First-principles data

PBE run on SnSi5C6 (#156), B on the C site (B_C) (site 1 of 6), 1 in 18 finished: lattice constant a = 3.182 Å, cell parameter along the c axis = 15.80 Å, average distance from the impurity site to the 4 nearest atoms = 1.973 Å, volume change per atom = 1.147 %
PBE run on potassium gold(III) chloride (#14), Zn on the Au site (Zn_Au) (site 2 of 2), 1 in 4 finished: lattice constant a = 8.942 Å, lattice constant b = 6.633 Å, cell parameter along the c axis = 12.41 Å, average distance from the impurity site to the 4 nearest atoms = 2.302 Å, volume change per atom = -1.911 %
r2SCAN run on tetragonal TlInTe2 (I4/mcm), Pb substituting for In, 25% Pb finished: lattice constant a = 8.637 Å, cell parameter along the c axis = 7.374 Å, average distance from the impurity site to the 4 nearest atoms = 3.015 Å, volume change per atom = 0.789 %
r2SCAN run on IrPt3Si4 (#6), Ga on the Si site (Ga_Si) (site 1 of 4), 12.5% Ga finished: lattice constant a = 5.494 Å, lattice constant b = 3.591 Å, cell parameter along the c axis = 6.058 Å, average distance from the impurity site to the 8 nearest atoms = 2.630 Å, volume change per atom = 0.736 %
PBE+D3(BJ) run on gold monochloride (#141) finished: lattice constant a = 6.816 Å, cell parameter along the c axis = 8.512 Å, mass density = 7.807 g cm⁻³, average distance from each atom to its closest neighbor = 2.314 Å, mean Cl–neighbor distance (2 nearest neighbors) = 2.314 Å [observed: a = 6.743, c = 8.694 Å (tetragonal), density = 7.8 g/cm³ (293 K, pycnometry)]
PBEsol run on WRu3O8 (R-3), F substituting for O (next to 3 Ru), 6.25% F finished: lattice constant a = 6.873 Å, cell parameter along the c axis = 8.504 Å, average distance from the impurity site to the 3 nearest atoms = 2.083 Å, volume change per atom = 0.877 %
PBE run on Pt2TiAl6 (#12), Zn on the Al site (Zn_Al) (4-fold site), 1 in 24 finished: lattice constant a = 5.786 Å, lattice constant b = 5.801 Å, cell parameter along the c axis = 10.39 Å, average distance from the impurity site to the 4 nearest atoms = 2.594 Å, volume change per atom = -0.022 %
PBEsol run on HCrO2 (#6) finished: lattice constant a = 4.732 Å, lattice constant b = 2.979 Å, cell parameter along the c axis = 5.003 Å
PBEsol run on Sc3Ta3Al2N2 (Amm2), Ga substituting for Al (11-fold site), 1 in 6 finished: lattice constant a = 8.595 Å, lattice constant b = 3.243 Å, cell parameter along the c axis = 10.98 Å, average distance from the impurity site to the 11 nearest atoms = 2.942 Å, volume change per atom = -0.407 %
r2SCAN run on NbAsP (#12) finished: lattice constant a = 9.175 Å, lattice constant b = 3.374 Å, cell parameter along the c axis = 7.642 Å, mass density = 6.463 g cm⁻³, average distance from each atom to its closest neighbor = 2.494 Å, lattice angle β of the conventional cell = 120.3 deg
PBEsol run on Cu3NF3 (#221) finished: lattice constant a = 4.148 Å
r2SCAN+D3(BJ) run on TaWS3Se (#156), Cl on the S site (Cl_S) (site 2 of 3), 1 in 12 finished: lattice constant a = 3.276 Å, cell parameter along the c axis = 12.24 Å, average distance from the impurity site to the 3 nearest atoms = 2.494 Å, volume change per atom = -1.700 %
r2SCAN run on Co3Ni2Si10 (#166) finished: lattice constant a = 3.765 Å, cell parameter along the c axis = 46.32 Å
PBEsol run on HfTi3O8 (P2), F substituting for O (site 3 of 4), 6.25% F finished: lattice constant a = 4.654 Å, lattice constant b = 5.560 Å, cell parameter along the c axis = 4.995 Å, average distance from the impurity site to the 3 nearest atoms = 2.136 Å, volume change per atom = 1.210 %
PBEsol run on RbAu (Pm-3m) finished: lattice constant a = 4.019 Å [observed: a = 4.098 Å (293 K, diffraction)]
PBE run on InGa2PSb2 (P3m1) finished: lattice constant a = 4.330 Å, cell parameter along the c axis = 10.70 Å
r2SCAN+D3(BJ) run on HfPtSe3Te (#6), I on the Se site (I_Se) (site 1 of 3), 16.7% I finished: lattice constant a = 6.316 Å, lattice constant b = 3.808 Å, cell parameter along the c axis = 6.325 Å, average distance from the impurity site to the 3 nearest atoms = 2.847 Å, volume change per atom = 4.927 %
PBE run on α-tungsten diphosphide finished: lattice constant a = 8.528 Å, lattice constant b = 3.190 Å, cell parameter along the c axis = 7.507 Å, mass density = 9.162 g cm⁻³, average distance from each atom to its closest neighbor = 2.397 Å, lattice angle β of the conventional cell = 119.2 deg [observed: a = 8.49, b = 3.162, c = 7.456 Å (alpha, monoclinic OsGe2-type, single crystal, single-crystal X-ray diffraction, on the paper's own axes), density = 9.3 g/cm³ (α)]
r2SCAN run on Ca2SiCO6 (#155) finished: lattice constant a = 5.227 Å, cell parameter along the c axis = 16.68 Å
LDA run on germanium phosphide, nanosheet finished: lattice constant a = 3.581 Å, lattice constant b = 20.96 Å, thickness d from the bottommost to the topmost atom = 4.901 Å
PBEsol run on Ca4BiAs (#107), Ni on the As site (Ni_As), 1 in 5 finished: lattice constant a = 4.653 Å, cell parameter along the c axis = 16.29 Å, average distance from the impurity site to the 9 nearest atoms = 3.200 Å, volume change per atom = -0.036 %
PBE run on ordered Cd0.25Zn0.75S, (11-20)-oriented slab, about 8 Å thick (on the ordered crystal's own axes) finished: lattice constant a = 6.793 Å, lattice constant b = 12.94 Å, average distance from each atom to its closest neighbor = 2.323 Å, thickness d from the bottommost to the topmost atom = 6.736 Å
PBEsol run on cadmium thioaluminate (#141) finished: lattice constant a = 7.252 Å, cell parameter along the c axis = 10.25 Å
r2SCAN run on Sc4In3N7 (#12) finished: lattice constant a = 10.23 Å, lattice constant b = 4.569 Å, cell parameter along the c axis = 7.221 Å
PBE run on ordered In0.5Ga0.5N (#156), Zn on the Ga site (Zn_Ga), 1 in 9 finished: lattice constant a = 3.398 Å, cell parameter along the c axis = 5.571 Å, average distance from the impurity site to the 4 nearest atoms = 2.101 Å, volume change per atom = 0.187 %
PBE run on WAl12 (#204), Ta on the W site (Ta_W), 1 in 4 finished: lattice constant a = 7.610 Å, average distance from the impurity site to the 12 nearest atoms = 2.761 Å, volume change per atom = 0.716 %
PBEsol run on HfCoPt6 (#123), Au on the Co site (Au_Co), 1 in 4 finished: lattice constant a = 3.934 Å, cell parameter along the c axis = 7.842 Å, average distance from the impurity site to the 12 nearest atoms = 2.798 Å, volume change per atom = 1.157 %
PBE run on ordered Cd0.6Hg0.4Te (#8), Sb on the Te site (Sb_Te) (site 4 of 5), 1 in 15 finished: lattice constant a = 8.137 Å, lattice constant b = 4.701 Å, cell parameter along the c axis = 19.27 Å, average distance from the impurity site to the 4 nearest atoms = 2.787 Å, volume change per atom = -0.316 %
PBE run on Mg2GaAl3O8 (C2/m), Zn substituting for Mg, 1 in 4 finished: lattice constant a = 10.03 Å, lattice constant b = 5.757 Å, cell parameter along the c axis = 5.857 Å, average distance from the impurity site to the 6 nearest atoms = 2.090 Å, volume change per atom = 0.588 %
PBE run on ordered Cd0.5Zn0.5Se (#160) finished: lattice constant a = 4.203 Å, cell parameter along the c axis = 20.76 Å, mass density = 5.267 g cm⁻³, average distance from each atom to its closest neighbor = 2.531 Å, smallest interatomic separation = 2.474 Å
PBEsol run on LaYAl2O6 (#155), Si on the Al site (Si_Al), 1 in 8 finished: lattice constant a = 5.282 Å, cell parameter along the c axis = 12.88 Å, average distance from the impurity site to the 6 nearest atoms = 1.800 Å, volume change per atom = -0.834 %
LDA run on alpha-cristobalite-like carbon dioxide (#92) finished: lattice constant a = 3.986 Å, cell parameter along the c axis = 5.528 Å, mass density = 3.327 g cm⁻³, average distance from each atom to its closest neighbor = 1.367 Å, smallest interatomic separation = 1.367 Å [observed: CO2 (solid, Pa-3): density = 1.627 g/cm³ (143 K)]